DFT results

| formula | space group | theory | remark | ε(0) | observed |
|---|---|---|---|---|---|
| orthorhombic PrScO$_3$ | - | r2SCANh | - | 22.8 | PrScO3 (Pnma): static permittivity = 29 (film, along b, microwave microscopy) |
| B1 LiH | - | HSE06+D3 | - | 11.7 | static permittivity = 13.2 (298 K, lithium-6 isotope) |
| cubic BaSnO$_3$ | - | HSE06+D3 | - | 17.8 | static permittivity = 18 (perovskite, 298 K) |
| green phase BaDy$_2$CuO$_5$ | - | PBE+D3 | - | 20.8 | static permittivity = 14.9 (ceramic, microwave frequency) |
| alpha-CuN$_3$ | - | RPBE | - | 3.2 | static permittivity = 9.3 |
| Si | - | DFT (LDA) | - | 13.3 | static permittivity = 11.8 (298 K) |
| NiO | Fm-3m | r2SCAN+D3, with HSE06's ε∞ | D3 may have made this false | 12.1 | static permittivity = 11.75 (298 K) |
| low-BaSi$_2$O$_5$ | - | HSEsol | - | 7.8 | static permittivity = 6.7 (polycrystal, 92% dense, Hakki-Coleman resonator) |
| NaCl-type SrS | - | DFT (PBE) | - | 11.9 | static permittivity = 9.4 |
| Ag$_2$MoO$_4$ | #227 | PBE+D3 | D3 may have made this false | 11.0 | static permittivity = 8.08 (ceramic, microwave frequency, sintered at 450 °C) |
| MgO | Fm-3m | PBE0 | - | 10.0 | static permittivity = 9.83 (low frequency) |
| CaO | - | DFT (r2SCAN) | - | 14.0 | static permittivity = 11.8 (283 K, at 2 MHz) |